DFT results

Crystal; Symmetry; Case; Theory; Remark; Result; experimental value
orthorhombic ordered W0.75Mo0.25S2; Imm2; -; PBE+D3(BJ); -; computed smallest direct gap 1.518 eV; W0.75Mo0.25S2 (alloy, P63/mmc): band gap = 2.27 eV (1 layer, 300 K, scanning tunnelling spectroscopy)
monoclinic Ag3Cu3Sn2; Pm; +2% uniaxial strain along [001]; PET-MAD-S 1.6 (machine-learned potential); -; volume 17 Å³ per atom; -
FeCo2Ni; P4mm; -; PBEsol; -; "density of states within about 0.2 eV of the Fermi level 0.859 states/eV per atom; mean Fermi velocity 3.286 10⁵ m/s; spin polarisation near the Fermi level -58.83 %; largest spin moment on one atom 2.641 μB"; -
orthorhombic VRh3O6; Cmmm; -; PBE+U; -; volume 11 Å³ per atom; -
trigonal W3MoS4Se4; P3m1; -2% biaxial strain in the (0001) plane; PBEsol; -; mean electron mass 0.45 electron masses; -
trigonal MoNbN; P3m1; on the lattice of TaNbN; PBEsol; -; "density of states within about 0.2 eV of the Fermi level 0.672 states/eV per atom; mean Fermi velocity 5.238 10⁵ m/s"; -
cubic K2TaNbO6; Fm-3m; -; WC; -; computed smallest direct gap 1.686 eV; -
hexagonal BeSc2P2S; P-6m2; -; PBE; -; volume 21 Å³ per atom; -
trigonal PbZnSSe; P3m1; -; PBE+D3(BJ); -; volume 25 Å³ per atom; -
rhombohedral GdYO2; R3m; -1% biaxial strain in the (0001) plane; MACE-MPA-0 (machine-learned potential); -; volume 19 Å³ per atom; -
tetragonal InSc2N3; I4/mmm; -; r2SCAN; -; computed band gap 1.0 eV; -
orthorhombic HgPbSSe; Pmm2; -; PBE; doubtful; hole mass (harmonic mean over directions) 0.919 m_e; -
tetragonal Y2AsPO8; I-4m2; -; HSE06@PBE; -; computed band gap 6.3 eV; -
rhombohedral AlB4As5; R3m; -; PET-MAD-S 1.6 (machine-learned potential); without LO-TO splitting; top optical phonon 673 cm⁻¹; -
hexagonal Ta2HfN3; P-6; -; MACE-MPA-0 (machine-learned potential); -; lowest optical phonon at the zone centre (negative if imaginary) 62.26 cm⁻¹; -
trigonal ZnSiN2; P3m1; -; PBEsol; without LO-TO splitting; top optical phonon 1001 cm⁻¹; -
PbGa2O4; Cc; +1.5% biaxial strain in the (001) plane; LDA; doubtful; mean electron mass 0.87 electron masses; -
orthorhombic TiTaSiGe; Pmmm; -; rev-vdW-DF2; -; density of states within about 0.2 eV of the Fermi level 0.471 states/eV per atom; -
MgZn3Se4; Pm-3m; -; PBE; -; bulk modulus 67 GPa; -
B20 NiSi; P213; -; PBEsol; -; "lattice constant a 4.477 Å; density 6.425 g/cm³; mean distance to the nearest neighbour 2.347 Å"; NiSi (B31 (MnP type), Pnma): density = 5.86 g/cm³
rhombohedral ordered NiGe0.25Si0.75; R3; -; SCAN; -; computed band gap 0.0 eV; -
NaMnAs; P4/nmm; -; PBEsol; -; "transverse speed of sound in a polycrystal 2.551 km/s; elastic Debye temperature 314.8 K"; -
tausonite (SrTiO3); -; +1% uniaxial strain along [110]; r2SCAN+rVV10; without LO-TO splitting; top optical phonon 543 cm⁻¹; unstrained SrTiO3 (cubic perovskite, Pm-3m): highest zone-centre phonon = 546 cm⁻¹ (earlier experimental reports)
1T-LiTiS2; P-3m1; -; revPBE; -; "density of states within about 0.2 eV of the Fermi level 0.495 states/eV per atom; mean Fermi velocity 3.816 10⁵ m/s"; -